1. cubic potassium cadmium fluoride (KCdF3) in Pm-3m, cubic, keeping the KZnF3 lattice: PBEsol+D3(BJ) mean electron mass 0.45 electron masses
2. trigonal HgSeTe2Zn2 in P3m1, trigonal: WC lowest optical phonon at the zone centre (negative if imaginary) 18.98 cm⁻¹
3. cubic Al2CoRu in Fm-3m, cubic: AM05 mean Fermi velocity 4.582 10⁵ m/s
4. TiFeCoNi in Pmm2: MACE-MPA-0 (machine-learned potential) shear modulus (Hill average) 52.96 GPa, Young's modulus (Hill average) 143.9 GPa, Poisson's ratio (Hill average) 0.358, longitudinal speed of sound in a polycrystal 5.675 km/s, transverse speed of sound in a polycrystal 2.667 km/s, elastic Debye temperature 386.8 K
5. monoclinic MoTe4Ti in P2_1/m, monoclinic, (001) plane strained biaxially by -3%: PBE+D3(BJ) lattice constant a 6.161 Å, lattice constant b 3.425 Å, lattice constant c 13.96 Å, density 7.446 g/cm³, mean distance to the nearest neighbour 2.717 Å, shortest distance from Te to its first shell of neighbours 2.680 Å
6. hexagonal HfN2Ta in P-6m2, hexagonal: PW91 density of states within about 0.2 eV of the Fermi level 0.322 states/eV per atom, mean Fermi velocity 4.919 10⁵ m/s
7. PbSnPBi in R3m: r2SCAN+rVV10 density of states within about 0.2 eV of the Fermi level 0.386 states/eV per atom
8. orthorhombic Ag3Hg3Sn2 in Pmm2, orthorhombic: DFT-PBE volume 22 Å³ per atom
9. cubic Ga12Gd4Pt in Im-3m, cubic: PBE+U lattice constant a 8.695 Å
10. tetragonal CdCl6HgK2 in P4/mmm, tetragonal: SevenNet-l3i5 (machine-learned potential) energy of formation -1.3 eV per atom
11. monoclinic CN3Ti8 in P2/m, monoclinic, 9 GPa: DFT-PBEsol computed band gap 0.0 eV
12. rock-salt HfN in Fm-3m: DFT-PBE density of states within about 0.2 eV of the Fermi level 0.312 states/eV per atom, mean Fermi velocity 10.64 10⁵ m/s, Drude plasma energy (mean over directions) 9.148 eV, resistivity times mean free path, ρλ (mean over directions) 6.613 10⁻¹⁶ Ω m² [experiment: HfN (Fm-3m): plasma energy 7.3 eV (film, 295 K, Drude-Lorentz fit to published optical spectra)]